β-AgI (space group P6$_3$mc, No. 186), on the r2SCAN+rVV10 structure; r²SCAN0; calculated band gap 3.48 eV [expt.: band gap = 2.8 eV (wurtzite, 300 K)]
K$_4$Nb$_2$S$_{11}$ (space group Pca2$_1$, No. 29); HSE06+D3; calculated band gap 2.26 eV
ThOTe (space group P4/nmm, No. 129); revTPSS; calculated band gap 0.14 eV [expt.: optical gap = 1.45 eV (at an unstated temperature, by optical absorption, on a single crystal)]
fluorapatite (Ca$_5$(PO$_4$)$_3$F); r²SCAN0; calculated band gap 8.73 eV
EuOs$_4$Sb$_{12}$ (space group Im$\bar{3}$, No. 204); revPBE+D3; calculated band gap 0.00 eV
rocksalt PbSe (space group Fm$\bar{3}$m, No. 225), on the r2SCAN+rVV10 structure; r²SCAN0; calculated band gap 1.49 eV [expt.: band gap = 0.26 eV (NaCl type, at L)]
InPS$_4$ (space group I$\bar{4}$, No. 82); r²SCANh; calculated band gap 3.56 eV [expt.: band gap = 3.44 eV]
sulvanite-type Cu$_3$NbS$_4$; r²SCAN+D4; calculated band gap 1.82 eV
Zn$_3$As$_2$ (space group P4$_2$/nmc, No. 137); LDA; calculated band gap 0.00 eV [expt.: Zn3As2 (I41/acd): band gap = 1.0 eV]
tetragonal TlSe; r²SCANh; calculated band gap 0.86 eV [expt.: band gap = 0.74 eV (298 K)]
Ag$_5$IO$_6$ (space group R$\bar{3}$c, No. 167); HSE06+D3; calculated band gap 1.15 eV [expt.: band gap = 1.4 eV (optical)]
BaCuSeF (space group P4/nmm, No. 129), on the r2SCAN structure; HSE06; calculated band gap 2.55 eV [expt.: band gap = 3.0 eV (P4/nmm, 298 K, bulk, undoped)]
gamma-Ag$_2$WO$_4$ (space group Fd$\bar{3}$m, No. 227); HSE06, corrected for spin-orbit coupling; calculated band gap 3.28 eV [expt.: band gap = 3.21 eV (powder, diffuse reflectance)]
Na$_2$CdGe$_2$S$_6$ (space group Cc, No. 9), on the r2SCAN structure; LC-ωPBE; calculated band gap 8.48 eV
wolframite-type MgMoO$_4$; revPBE; calculated band gap 2.52 eV [expt.: MgMoO4 (C2/m): optical gap = 4.97 eV (the energy at which the edge's Urbach tails converge, from 100 to 500 K, by optical absorption, on a single crystal)]
CdP$_4$ (space group P2$_1$/c, No. 14), on the r2SCAN structure; QSGW; calculated band gap 1.22 eV [expt.: band gap = 1.15 eV (monoclinic, polycrystal, thermal gap from electrical measurements, resistivity and Hall constant)]
brunogeierite (Fe$_2$GeO$_4$); HSE06+D3 (remark: D3 may have made this false); calculated band gap 2.20 eV [expt.: optical gap = 2.3 eV (spinel, single crystal, approximate, optical absorption edge)]
SrAl$_2$O$_4$ (space group P2$_1$, No. 4), on the r2SCAN structure; G0W0@r²SCAN, plus r²SCAN's shift by spin-orbit coupling; calculated band gap 7.33 eV [expt.: band gap = 6.5 eV]
Rb$_5$Li$_6$B$_{11}$O$_{22}$ (space group C2, No. 5), on the r2SCAN structure; HSE06; calculated band gap 6.09 eV
LBO (LiB$_3$O$_5$), on the r2SCAN structure; CAM-B3LYP; calculated band gap 11.61 eV [expt.: band gap = 7.78 eV (298 K, direct)]
delta-Y$_2$S$_3$; HSE06+D3; calculated band gap 2.27 eV [expt.: band gap = 2.58 eV (monoclinic)]
Ba$_2$SmInTe$_5$ (space group Cmc2$_1$, No. 36), on the r2SCAN+rVV10 structure; G0W0@HSE06 (remark: 4f levels left out); calculated band gap 1.83 eV
filled skutterudite Fe₄CeP₁₂ (space group Im3̄); vdW-DF2; calculated band gap 0.33 eV [expt.: optical gap = 0.23 eV (filled skutterudite, optical)]
SrBi2O6 (space group P-31m); RPBE; calculated band gap 1.15 eV [expt.: band gap = 1.93 eV (PbSb2O6 type)]